DFT results

Within DFT-r2SCAN, K2PtC2 [P-3m1, trigonal] (remark: without LO-TO splitting) is found to have a highest phonon wavenumber at q = 0 (without LO–TO splitting) of 1844 cm^-1. Measurements on it find a highest zone-centre phonon of 1840 cm⁻¹ (powder, Raman).
rock-salt LiCl was studied in DFT-r2SCAN (remark: without LO-TO splitting), where its highest phonon wavenumber at q = 0 (without LO–TO splitting) equals 192 cm^-1. When LiCl (Fm-3m) is measured, the highest zone-centre phonon is 201 cm⁻¹ (film, far-infrared transmission).
Within r2SCAN+rVV10, Pt3GaO8 [R-3m, rhombohedral] (remark: without LO-TO splitting) is found to have a highest phonon wavenumber at q = 0 (without LO–TO splitting) of 605 cm^-1.
Within r2SCAN+rVV10, C6H8CdN10O2 [Fdd2, orthorhombic] (remark: without LO-TO splitting) is found to have a highest phonon wavenumber at q = 0 (without LO–TO splitting) of 3156 cm^-1.